DFT results

crystal  symmetry  system  theory  remark  result  lab value
ordered ZnS₀.₅Se₀.₅  R3m  Znᵢ[0], supercell size: 28 atoms, reference: pure elements  MACE-MPA-0 (machine-learned potential)  -  formation enthalpy 2.3 eV  -
PbSi2C3  Imm2  -  PW91  -  calculated direct band gap 0.742 eV  -
ZnGeN₂ (zinc germanium dinitride)  P3m1  Fe_Ge, 1 in every 9 substituted  PBE0  doubtful: the moment doesn't fit the electron count, so bands are partly filled on this k-mesh  calculated width of the largest electronic gap close to EF 0.935 eV; calculated electronic gap between occupied and empty levels 0.000 eV; cell spin magnetic moment 4.5 Bohr magnetons; highest spin magnetic moment among all atomic sites 3.553 Bohr magnetons  undoped ZnGeN2 (Pna21): band gap = 3.2 eV (powder, diffuse reflectance at room temperature)
Janus SnSSe  P3m1  2D sheet, 2 monolayers  revTPSS  doubtful  VBM depth below vacuum 6.0 eV  -
ThSc₃As₄  Pm-3m  Sn_As (next to 6 Sc), doped with 25% tin  PBEsol+SOC  -  N(E) within ~0.4 eV of EF 0.319 states/eV per atom  -
Sr3CaPb2Ti2O12  P-4  -  PBEsol+U  -  electron effective mass m* 0.41 m_e  -
PbBrI  R3m  -  rev-vdW-DF2  -  calculated direct band gap 2.317 eV  -
ordered Ta₀.₈Nb₀.₂C  -  (100)-oriented film, ~9 Å thick ({211} of the parent cubic lattice), outermost Ta replaced by W  PBE  -  mean NN distance 2.094 Å; vertical distance between the top and bottom atoms 7.928 Å; substituent–host NN distance in the slab 1.985 Å  -
half-Heusler ZrCoBi  -  -  PBEsol  -  enthalpy of formation -0.5 eV per atom  -
ordered SrZr₀.₂₅Ti₀.₇₅O₃  Im-3m  -  PBE+U  doubtful: it includes the strain energy of another functional's geometry  mixing energy relative to SrTiO₃ and SrZrO₃ in the Pm-3m structure 7.819 meV per atom  -
bcc gold(0 0 1) surface  -  8.3 Å thick film  PW91  -  N(E) within ~0.2 eV of EF 0.319 states/eV per atom  -
B₃P₂Sb  P3m1  V_P[0] (site 1 of 2), supercell of 24 atoms  PBE+D3(BJ)  -  cell spin magnetic moment 1 Bohr magnetons; highest spin magnetic moment among all atomic sites 0.838 Bohr magnetons  -
CdO (cadmium(II) oxide)  Fm-3m  Hᵢ[0], 32-atom supercell, Cd-rich conditions  LDA  doubtful: it includes the strain energy of another functional's geometry  formation enthalpy -0.4 eV  -
ordered AlAs₀.₅P₀.₅  P3m1  V_P[0], supercell of 36 atoms  PBE  -  average displacement of first-nearest-neighbor atoms away from the defect site -0.197 Å; displacement d_max of the most displaced host atom 0.538 Å  -
LaY₂LuO₆  P3m1  -  PBEsol  -  lattice parameter a 3.692 Å; c-axis lattice parameter 11.64 Å; mass density 7.103 g cm⁻³; mean NN distance 2.287 Å; shortest interatomic distance 2.201 Å  -
ScInAl2N4  P3m1  neutral Sc-on-Al antisite (site 2 of 2), 32-atom cell, from the pure elements  PBEsol  -  formation enthalpy -0.8 eV  -